Zn on Ga's site in AgZnGaTe3 (Cm) was studied in r2SCAN+rVV10 with HSE06 band edges, where its charge-state transition level (0/−) referenced to the VBM equals 0.03 eV and its charge-state transition level (0/−) under the CBM equals 0.94 eV. Mg vacancy diffusion in low clinoenstatite magnesium metasilicate (ion charge: 2, path: the easiest that leads in all three directions) was studied in r2SCAN on a learned potential's paths, where its migration barrier Em for 3D percolation equals 3.36 eV. Within r2SCAN, MgCu2-type HfMo2(111) surface (terminated by 3 Mo over Hf and, on the other side, terminated by Hf over Mo) is found to have a surface energy averaged over both terminations of 3.02 J/m^2 and a directionally averaged mean tensile surface stress f of 2.2 N/m. Within r2SCAN+rVV10, BaSr3Ir (Cmc21) is found to have a net spin magnetic moment including spin–orbit interaction of 0.34 μB per formula unit. Within HSE06, C14H16N2O8Zn(110) surface (P-1, #2) (terminated by 2 H (out of 3 H) over H, from the bulk band edges) is found to have a valence band maximum below the vacuum level of 6.5 eV. Within r2SCAN, thorium titanate(110) surface (C2/c, #15) (terminated by O over O and Ti) is found to have a height of occupied surface states above the valence-band maximum (VBM) of 0.27 eV and a mean of the two principal surface stresses (tension positive) of 1.3 N/m. Within r2SCAN+rVV10, Ba3NbP3O(011) surface (Pnma, #62) (terminated by BaP over BaP and NbO) is found to have a surface formation energy of 0.8 J/m^2. The (01-1) surface of InGa7O12 (P-1) (ending in 4 Ga over O) was studied in r2SCAN, where its height of occupied surface states above the valence-band maximum (VBM) equals 0.34 eV and its mean of the two principal surface stresses (tension positive) equals -2.5 N/m. Within r2SCAN on a learned potential's paths, Al diffusing interstitially in D022 tantalum trialuminide (path: the easiest) is found to have a migration energy ΔEm of 1.24 eV. Within r2SCAN, double perovskite Ba2NiOsO6 is found to have a local magnetic moment on Ni of 1.71 μ_B, a local magnetic moment on Os of 0.91 μ_B and a local magnetic moment on O of 0.12 μ_B. As measured, it has an ordered moment of 2.13 μB (for Ni, 5 K, neutron powder diffraction in 45 kOe) and an ordered moment of 0.97 μB (for Os, 5 K, neutron powder diffraction in 45 kOe). Within r2SCAN+rVV10, CdAlSbTe(11-20) surface (R3m, #160) (terminated by CdAlSbTe over CdAlSbTe, from the bulk band edges) is found to have a conduction band minimum below the vacuum level of 3.7 eV. P on the Ge site next to a missing Ge atom in alpha-quartz germanium(IV) oxide was studied in HSE06 (remark: P_Ge–v_Ge can rearrange into a lower defect; v_Ge can rearrange into a lower defect), where its Eb ((P(Ge)–V(Ge))⁻ from P(Ge)⁺ + V(Ge)²⁻, > 0 is attractive) equals 2.08 eV.